Simulation summary

According to MACE-MPA-0 (machine-learned potential), Pb₂LaPO₆ (Fm3̄m, cubic) has a formation energy of -2.09 eV/atom. According to DFT (PBEsol), the (110) surface of cesium lithium chromate (F4̄3m, cubic) (film thickness 14.5 Å) (remark: doubtful) has an ionization potential of 6.30 eV. According to DFT (LDA), TiMoS₄ (P6̄m2, hexagonal) (remark: doubtful) has a density of states within about 0.4 eV of the Fermi energy of 0.233 states/eV per atom. According to DFT (PBE), the (112̄0) surface of ordered Sc₀.₅Al₀.₅N (R3m, rhombohedral) (film thickness 8.2 Å) has a surface energy of 1.39 J/m2. According to DFT (LDA), ordered GaAs₀.₇₅P₀.₂₅ (P4̄3m, cubic) has a VRH shear modulus G of 48.46 GPa, an E_VRH of 120.3 GPa, a mixing energy relative to GaP and GaAs in the F4̄3m structure of 6.158 meV per atom, a Voigt-Reuss-Hill Poisson ratio ν_VRH of 0.241, an empirical-model Hv of 7.318 GPa and a longitudinal acoustic velocity (polycrystalline average) of 5.253 km/s. At the hybrid DFT (HSE06) level, a 2D form of bismuth telluride shows an electron affinity (EA) of 4.45 eV. At the DFT (PBE) level, the (001) surface of argutite (germania) (film thickness 5.8 Å) shows a surface energy of 0.93 J/m2. According to PBE+D3(BJ), a sheet of Sn2GeSe6 (P-31m) (1 layer) has a mh* (harmonic average over directions) of 0.330 mₑ. As measured, Na2WO4 (Fd-3m) has a = 9.13 Å (298 K, time-of-flight neutron powder diffraction). According to DFT (r2SCAN), spinel sodium tungstate has an a-axis length of 9.089 Å, a mass density of 5.199 g/cm3, an average distance from each atom to its closest neighbor of 1.955 Å and a mean interatomic distance between tungsten and its 4 nearest neighbouring atoms of 1.784 Å. At the PET-OMat-S (machine-learned potential) level, ordered GaP₀.₄As₀.₄Sb₀.₂ (I4̄m2, tetragonal) shows a VRH shear modulus G of 38.69 GPa, an E_VRH of 95.66 GPa, an elastic constant C11 of 118.6 GPa, an elastic constant C12 of 21.32 GPa, an elastic constant C13 of 42.09 GPa and an elastic constant C33 of 95.80 GPa. At the DFT (PBE) level, the (110) surface of AgCuAl2 (P4mm) (4.0 Å film) shows a calculated bandgap of 0.00 eV. According to DFT (PBE), a niobium dopant on a tantalum site (site 1 of 2) in ordered Hf₀.₅Zr₀.₅TaSi₂ (Pmm2, orthorhombic) (+2% biaxial strain in the (001) plane ({10-10} of the parent hexagonal lattice), 25% Nb doping) has a density of states within about 0.4 eV of the Fermi energy of 0.482 states/eV per atom. According to DFT (PBEsol), Cu2ZnZrS4 (I-42m) has an average volume per atom of 19.4 A^3/atom. As measured, Zr (P63/mmc) has a work function of 4.1 eV (thermionic emission). At the DFT (PBE) level, the (0001) surface of α-zirconium (P6₃/mmc, hexagonal) (film thickness 12.9 Å) shows a WF of 4.22 eV. According to PET-OMat-S (machine-learned potential), TiMoSi2 (P21/m) (remark: doubtful: it relaxed to a cell whose proportions differ from the given one's by over 8%) has a VRH shear modulus G of 91.42 GPa, an E_VRH of 234.0 GPa, a Voigt-Reuss-Hill Poisson ratio ν_VRH of 0.280, a longitudinal acoustic velocity (polycrystalline average) of 7.220 km/s, a polycrystalline shear wave velocity of 3.993 km/s and a ΘD (elastic) of 543.4 K. At the DFT (PBE) level, ordered CuIn₀.₅Al₁.₅ (Fmm2, orthorhombic) (remark: doubtful: it includes the strain energy of another functional's geometry) shows a formation energy of -0.03 eV/atom. At the DFT (PBEsol) level, the (110) surface of rock-salt rubidium bromide (film thickness 19.4 Å) shows an electron affinity (EA) of 1.71 eV. At the DFT (PBEsol) level, a neutral O interstitial in Cr2CGe MAX phase (P63/mmc) (32-atom cell, from the pure elements) shows a ΔEf of -0.20 eV. At the DFT (PBEsol) level, the (112̄0) surface of Bh-ordered CoPt (film thickness 8.0 Å) shows an average distance from each atom to its closest neighbor of 2.465 Å, a slab thickness between the outermost nuclei of 6.727 Å and a minimum distance between any two atoms of 2.384 Å. According to DFT (r2SCAN), ordered Mg₀.₇₅Zn₀.₁₂₅Cd₀.₁₂₅S (P1̄, triclinic) (remark: doubtful) has a mh* (harmonic average over directions) of 0.723 mₑ. According to DFT (r2SCAN), BaPbS2 (P21/c) has a me* of 0.29 mₑ. At the DFT (r2SCAN) level, the (010) surface of GeSi₅ (Imm2, orthorhombic) (slab thickness 17.4 Å, H-passivated) shows a calculated lowest direct band-gap energy E_dir of 1.030 eV. According to rev-vdW-DF2, a neutral H interstitial in NiTeSe (P3m1) (27-atom cell, from the pure elements) has a ΔEf of 0.83 eV. According to DFT (LDA), Al2SeS (R3m) has a calculated largest energy gap near the Fermi level of 1.153 eV and a calculated occupied-unoccupied gap of 1.153 eV.